First-principles data

InAuZr (P6<sub>3</sub>mc) by PET-OMAD-S (machine-learned potential) (remark: without LO-TO splitting) → highest zone-center phonon frequency 189 cm-1
SnHf<sub>2</sub>S<sub>2</sub>Se<sub>4</sub> (P3m1) by rVV10 (remark: without LO-TO splitting) → highest zone-center phonon frequency 307 cm-1
ZrMg<sub>2</sub>O<sub>4</sub> (Imma) by PET-OMAD-S (machine-learned potential) (remark: without LO-TO splitting) → highest zone-center phonon frequency 653 cm-1
KSrMg4 (F-43m) by MACE-MPA-0 (machine-learned potential) (remark: without LO-TO splitting) → highest zone-center phonon frequency 202 cm-1
Al<sub>3</sub>FeMn<sub>2</sub> (P4/mmm) by r²SCAN (remark: doubtful: it relaxed to a cell whose proportions differ from the given one's by over 8%; without LO-TO splitting) → highest zone-center phonon frequency 346 cm-1
CuCo<sub>3</sub>Ta<sub>2</sub> (R-3m), [0001], [1-100] shear strain component = +4.5% by GGA-PBEsol (remark: without LO-TO splitting) → highest zone-center phonon frequency 405 cm-1
vacancy-ordered double perovskite RuCs<sub>2</sub>Br<sub>6</sub> by SevenNet-l3i5 (machine-learned potential) (remark: without LO-TO splitting) → highest zone-center phonon frequency 228 cm-1
Ag<sub>3</sub>PdLa<sub>4</sub> (P4/mmm) by MACE-MPA-0 (machine-learned potential) (remark: without LO-TO splitting) → highest zone-center phonon frequency 93 cm-1
CuAu-ordered CuInS2 (P-4m2), +3% biaxial strain in the (110) plane, other dimensions held by SevenNet-l3i5+D3(BJ) (machine-learned potential) (remark: without LO-TO splitting) → highest zone-center phonon frequency 273 cm-1; vs measured: unstrained CuInS2 (I-42d): highest zone-centre phonon = 328 cm⁻¹ (infrared spectroscopy)
SbInSe2Te (Cm) by r2SCAN+D3(BJ) (remark: without LO-TO splitting) → highest zone-center phonon frequency 202 cm-1
CdSn<sub>2</sub>S<sub>2</sub>Se (P3m1) by PET-MAD-S 1.6 (machine-learned potential) (remark: without LO-TO splitting) → highest zone-center phonon frequency 226 cm-1
D022 Ni<sub>3</sub>V (I4/mmm), (001) plane strained biaxially by +1.5%, remaining dimensions unchanged by HSE (remark: without LO-TO splitting) → highest zone-center phonon frequency 266 cm-1